When BaPtO₃ in #194 (on the lattice of BaNiO3) is calculated with HSE06, the calculated band gap Eg is 1.8 eV.
When rhombohedral LaAlO3 in R-3c (+3% shear strain between [0001] and [11-20]) is calculated with r2SCAN, the calculated Eg (direct) is 4.148 eV. Experimentally, unstrained LaAlO3 (R-3c) has a band gap of 5.6 eV (single crystal, optical measurement).
We ran r2SCAN on Sr3Ru2O7 in I4/mmm (-1% biaxial strain in the (110) plane) and found that its net magnetization is 0.3 μB per atom.
When VWZn in P3m1 (+2% biaxial strain in the (11-20) plane) is calculated with SevenNet-0 (machine-learned potential), the mean atomic volume is 15 Å³ per atom.
We ran r2SCAN on SrCuInS₃ in #63 (-1.5% uniaxial strain along [001]) and found that its largest Cu–ligand distance in the first coordination shell is 2.376 Å and its mean ε_trans is 0.392 %.
When Mo₃Ir₂Ni in #187 is calculated with PBEsol, the elastic tensor component C33 is 530.0 GPa, the elastic tensor component C44 is 140.9 GPa, the polycrystalline Poisson's ratio ν (Hill average) is 0.325, the longitudinal sound speed in the polycrystalline material is 5.667 km/s, the polycrystalline transverse sound velocity is 2.886 km/s and the Debye temperature derived from elastic moduli is 398.9 K.
We ran PET-MAD-S 1.6 (machine-learned potential) on YGa₃ in #221 (-3% biaxial strain in the (001) plane, other dimensions held) and found that its energy relative to the unstrained structure is 17.58 meV atom⁻¹ and its mean biaxial stress (tension positive) is -5.221 GPa.
We ran PET-MAD-S 1.6 (machine-learned potential) on Be₂Zn₅S₄Se₃ in #160 and found that its B0 is 73 GPa.
When Pb₂Cd₂S₃Se in #25 is calculated with r2SCAN (remark: doubtful), the electron effective mass m* is 0.47 m0.
When Cd3CaO4 in Cmmm (on the lattice of Sr3CaO4) is calculated with HSE06, the calculated band gap Eg is 0.9 eV.
When C₆H₆Br₂As₂O in #2 is calculated with HSE06+D3(BJ), the mean atomic volume is 15 Å³ per atom.
We ran SevenNet-l3i5 (machine-learned potential) on Y2TaNbO8 in P2 (remark: without LO-TO splitting) and found that its highest phonon wavenumber at q = 0 (without LO–TO splitting) is 780 1/cm.
We ran PBEsol on ordered Ga₀.₈Al₀.₂P in #119 (at 4.5 GPa) and found that its mean atomic volume is 19 Å³ per atom.
When Ta₃Cu₅ in #123 (+2.4% biaxial strain in the (001) plane) is calculated with PBEsol (remark: doubtful), the energy relative to the unstrained structure is 8.200 meV atom⁻¹.
When ZnLa₂MnO₆ in #148 is calculated with HSE06, the ΔHf is -2.7 eV/atom.
We ran PBEsol on YCr₃Ni₂ in #191 and found that its mean atomic volume is 14 Å³ per atom.
We ran EAM (force field) on Ti2Mo8AlNi in P-1 (at 9 GPa) and found that its mean atomic volume is 15 Å³ per atom.
When LiIrSn₂O₆ in #146 is calculated with PBEsol, the ΔHf is -1.5 eV/atom.
We ran PBEsol on Ti₆O in #162 (-1% uniaxial strain along [0001]) and found that its mean atomic volume is 15 Å³ per atom. When unstrained Ti6O (P-31m) is measured, the volume is 15.43 Å³/atom (diffraction).
We ran HSE06+D3(BJ) on C4H8Cl2N8Zn in P21/c (at 1.5 GPa) and found that its calculated Eg (direct) is 5.839 eV.
When BaO₆Br₂ in #15 is calculated with PBEsol, the Debye temperature derived from elastic moduli is 236.1 K.
We ran PBEsol on RaSrSTe in #8 and found that its hole effective mass (harmonic mean over directions) is 0.435 m0 and its total-energy difference E − E(ordered R3m) is 18.99 meV atom⁻¹.
We ran LDA on N in #194 (+1% biaxial strain in the (0001) plane) and found that its hole effective mass (harmonic mean over directions) is 2.430 m0, its energy relative to the unstrained structure is -0.069 meV atom⁻¹ and its mean biaxial stress (tension positive) is 0.060 GPa.
We ran PBEsol on AgBi₂F₈ in #12 and found that its ΔHf is -2.1 eV/atom.
When MgCoNi₃O₈ in #166 is calculated with r2SCAN, the unit-cell parameter a is 5.569 Å, the lattice parameter c is 14.53 Å, the ρ is 4.944 g cm⁻³, the nearest-neighbor distance averaged over all atoms is 1.897 Å, the d_min(Mg–first shell) is 2.125 Å and the largest Mg–ligand distance in the first coordination shell is 2.125 Å.
When Sr5CaAl4 in P4/mmm is calculated with r2SCAN, the electronic density of states near the Fermi level (within about 0.2 eV) is 0.663 states/eV per atom.
We ran MEAM (force field) on PtNi7 in Cmmm (+0.8% biaxial strain in the (001) plane) and found that its energy relative to the unstrained structure is 1.056 meV atom⁻¹ and its mean biaxial stress (tension positive) is 1.861 GPa.
We ran HSE06 on MgZn6Se5Te2 in R3m (+1.6% biaxial strain in the (0001) plane) and found that its calculated Eg (direct) is 1.330 eV.
We ran PBEsol on Nb₇Si in #139 and found that its mean atomic volume is 17 Å³ per atom.
When CaMgZn₂Se₄ in #6 is calculated with DD-r²SCANH (remark: doubtful: a label or description may not fit the structure that was computed), the calculated band gap Eg is 2.8 eV.
When B₅AlP₅As in #156 is calculated with r2SCAN, the mean atomic volume is 13 Å³ per atom.
We ran MACE-MPA-0 (machine-learned potential) on ScWCo in Imma (remark: without LO-TO splitting) and found that its highest phonon wavenumber at q = 0 (without LO–TO splitting) is 216 1/cm.